DFT results

crystal, space group, system, method, remark, result, measured
TaCoNi₂, I4̄m2, -, DFT (PBEsol), without LO-TO splitting, highest phonon wavenumber at q = 0 (without LO–TO splitting) 243 cm^-1, -
Hf₃Zr₃GaSb₂, P6̄2m, -, GAM, -, "near-Fermi-level density of states (DOS, window half-width ≈ 0.2 eV) 0.374 states/eV per atom", -
ordered Ga₀.₅Al₀.₅Se, -, freestanding sheet, N12, doubtful, EA 3.14 eV, -
Fe5Co6Ge, Immm, "neutral Fe vacancy (site 1 of 3), 24-atom cell, from the pure elements", DFT (r2SCAN), -, formation energy E_f 2.55 eV, -
Nb₂Cr, I4/mmm, "neutral point defect Hᵢ, Cr-rich case, periodic cell with 27 atoms", SOGGA, doubtful: it includes the strain energy of another functional's geometry, formation energy E_f -0.53 eV, -
YbNi₄As₂, P4₂/mnm, "(001) surface, t_film = 7.4 Å", hybrid DFT (HSE06), -, computed E_gap 0.00 eV, "bulk YbNi4As2 (P42/mnm): band gap 0 eV (a metal, no gap)"
L12-ordered Au₃Cu, -, "point defect Hf_{Au}, 8.33% Hf-doped", DFT (r2SCAN), -, a-axis lattice constant 4.031 Å; average distance from the impurity site to the 12 nearest atoms 2.834 Å; relative change in volume per atom 1.581 %, -
rock-salt PbTe, Fm-3m, -, PBE0@PBE, -, computed E_gap 1.70 eV, band gap 0.29 eV (bulk)
TiTa, P4/mmm, -, DFT (r2SCAN), -, formation energy from the elements 0.08 eV per atom, -
MoN, P6₃/mmc, "point defect Ag_{Mo} (site 2 of 2), site fraction 1/16", BEEF-vdW, -, "near-Fermi-level density of states (DOS, window half-width ≈ 0.4 eV) 0.450 states/eV per atom", -
TiV, P4/nmm, "(001) surface, t_film = 19.3 Å", DFT (LDA), doubtful: it includes the strain energy of another functional's geometry, E_surf 1.70 J m⁻², -
Sc3HfPd4, R-3m, "(11-20) surface, 11.6 Å film", HISS, -, work function 3.60 eV, -
SrAu2SnSeS3, P1, -, DFT (r2SCAN), -, average electron effective mass 0.45 m_0, -
SnGeSi₄, P3m1, -, DFT (PBEsol), -, Voigt–Reuss–Hill shear modulus 45.05 GPa; polycrystalline Young's modulus (Hill) 112.6 GPa; elastic modulus C11 136.0 GPa; elastic modulus C12 49.00 GPa; elastic modulus C13 35.82 GPa, -
MoNi₉Ga₂, P4/mmm, "neutral point defect Mo_{Ga}, 48-atom supercell", DFT (r2SCAN), -, mean radial shift ⟨Δr⟩ of the defect's first neighbours (negative if inward) -0.007 Å; maximum host-atom displacement Δr_max 0.034 Å, -
Li6SnSi2F18, P3, -, hybrid DFT (HSE06), -, computed E_gap 8.67 eV, -
Co₃In₂O₈, C2/m, "(110) surface, t_film = 4.9 Å", hybrid DFT (HSE06), -, largest single-site spin moment (m_max) 2.210 μ_B, -
Mg3WN3, Cmcm, -, BLYP, -, "near-Fermi-level density of states (DOS, window half-width ≈ 0.4 eV) 0.057 states/eV per atom", -
V₈Pd, I4/mmm, -, DFT (r2SCAN), -, V/N 13.4 A^3/atom, -
GaAl₇P₄As₄, P1, -, DFT (r2SCAN), -, a-axis lattice constant 3.943 Å; lattice parameter b 8.811 Å; c lattice constant 10.43 Å, -
In2PSb, -, "(110) film, about 9 Å thick", DFT (r2SCAN), -, ionization potential (IP) 5.07 eV, -
Co₄Pt₅Ni, P4/mmm, "(110) surface, t_film = 5.7 Å", DFT (PBEsol), -, net spin moment 1.08 μ_B/atom, -
La₂AgSi₃, Fmmm, "point defect Ba_{La} (next to 4 Ag and 8 Si), site fraction 1/8", BEEF-vdW, -, "near-Fermi-level density of states (DOS, window half-width ≈ 0.4 eV) 0.469 states/eV per atom", -
GaSe₂, -, "point defect I_{Se} (2-fold site) in a sheet, site fraction 1/48", DFT (PBEsol), -, a-axis lattice constant 3.779 Å; lattice parameter b 7.714 Å; separation of the outermost nuclei along the surface normal 3.964 Å; average distance from the impurity site to the 2 nearest atoms 3.045 Å; ΔA_atom/A_atom -0.069 %, -
FeRu₄Co₄Ni, P4/m, -, DFT (PBEsol), -, mass density 10.70 g/cc; average nearest-neighbor distance ⟨d_NN⟩ 2.423 Å; a-axis lattice constant 6.604 Å; c lattice constant 2.685 Å; mean Fe–neighbor distance (8 nearest neighbors) 2.324 Å; mean Ru–neighbor distance (8 nearest neighbors) 2.535 Å, -
NbWS3Se, -, sheet, r2SCAN+SOC, -, "near-Fermi-level density of states (DOS, window half-width ≈ 0.4 eV) 0.406 states/eV per atom", -
MnFe₂CoNi₈, P4/mmm, "neutral point defect Vac_{Fe}, 48-atom supercell", r2SCAN+rVV10, -, "near-Fermi-level density of states (DOS, window half-width ≈ 0.4 eV) 0.620 states/eV per atom; spin polarisation near the Fermi level -49.50 %; net spin magnetisation per cell 63.8 μ_B; largest single-site spin moment (m_max) 3.547 μ_B", -
AuBi, Fm3̄m, "(110) surface, t_film = 14.4 Å", hybrid DFT (HSE06), -, "near-Fermi-level density of states (DOS, window half-width ≈ 0.2 eV) 0.417 states/eV per atom", -
Sc₂Ir₃Sn₂, R3m, "neutral point defect Vac_{Ir} (site 3 of 3), 28-atom supercell", DFT (r2SCAN), -, mean radial shift ⟨Δr⟩ of the defect's first neighbours (negative if inward) -0.012 Å; maximum host-atom displacement Δr_max 0.081 Å, -
Mg₄La₃Sc, P4/mmm, "neutral point defect La_{Mg} (9-fold site), pure-element reservoirs, 32-atom supercell", MS-B86bl, doubtful: it includes the strain energy of another functional's geometry, formation energy E_f 0.50 eV, -
SrAuZnSi₂, I4̄m2, -, DFT (PBEsol), -, "near-Fermi-level density of states (DOS, window half-width ≈ 0.2 eV) 0.225 states/eV per atom; Voigt–Reuss–Hill shear modulus 51.11 GPa; polycrystalline Young's modulus (Hill) 128.4 GPa; elastic modulus C11 154.3 GPa; elastic modulus C12 34.10 GPa; elastic modulus C13 63.06 GPa", -
Ti₅Pd, P4/mmm, "(110) surface, t_film = 6.1 Å", DFT (r2SCAN), -, "near-Fermi-level density of states (DOS, window half-width ≈ 0.2 eV) 1.201 states/eV per atom", -